Calculated properties

formula	space group	case	functional	remark	result	experimental value
Ag5CoSi2O8	C2	-	PBE+U	-	net magnetization 0.19 Bohr magnetons per atom	-
Sr2HfTiO6	I4/m	-	PBE	-	formation energy from the elements -3.29 eV atom⁻¹	-
HfAuGa	P-6m2	-	vdW-DF-C09	-	mean atomic volume 17.6 A^3/atom	-
ordered AlP0.5As0.5	R3m	biaxial ε_∥ = +0.5%, (0001) plane	PET-MAD-S 1.6 (machine-learned potential)	-	energy relative to the unstrained structure 0.602 meV per atom; average in-plane stress (tensile positive) 0.849 GPa	-
Mg3CdZn4O8	Pm	-	WC	-	theoretical VBM–CBM gap 0.86 eV	-
InGa2P3	P3m1	-2% uniaxial strain along [0001]	PET-OMat-S (machine-learned potential)	-	mean atomic volume 22.4 A^3/atom	-
FeCoPtNi	Pmmm	-	PET-OMat-S (machine-learned potential)	-	lowest ω_opt(Γ) (< 0 if imaginary) 129.7 cm^-1	-
Ni3AgCu2Sn2	Cmmm	biaxial ε_∥ = +1.6%, (100) plane	r2SCAN	-	density of states N(E) averaged over approximately E_F ± 0.4 eV 0.497 states/eV per atom	-
bcc Co	-	-	WC	-	net magnetization 1.75 Bohr magnetons per atom	saturation moment per atom = 1.41 μB (bcc)
SnPt2S6	-	2D form	HSE06@PBE	-	electron affinity (EA) 4.23 eV	-
YMn2Ge2C	P4/mmm	alternating spin-up and spin-down (001) planes	PBE	-	density ρ 7.046 g/cc; average distance from each atom to its closest neighbor 2.255 Å	-
ScAlO3	R3c	biaxial ε_∥ = -1.6%, (0001) plane	LDA	-	energy relative to the unstrained structure 8.072 meV per atom; average in-plane stress (tensile positive) -8.453 GPa	-
TiMoS4	P-6m2	+1.5% uniaxial strain along [1-100], other dimensions held	PBE+D3(BJ)	-	energy relative to the unstrained structure 2.065 meV per atom; σ_uniaxial (tensile > 0) 2.798 GPa	-
hexagonal La2O3	-	biaxial ε_∥ = -1.6%, (0001) plane	PET-OMat-S+D3(BJ) (machine-learned potential)	-	energy relative to the unstrained structure 6.168 meV per atom; average in-plane stress (tensile positive) -3.749 GPa	-
KF	Fm-3m	-	r2SCAN	without LO-TO splitting	top zone-centre optical mode 198 cm^-1	highest zone-centre phonon = 185.8 cm⁻¹
NbSSe	-	sheet, +0.75% biaxial strain in its plane	PBE	without LO-TO splitting	top zone-centre optical mode 355 cm^-1	-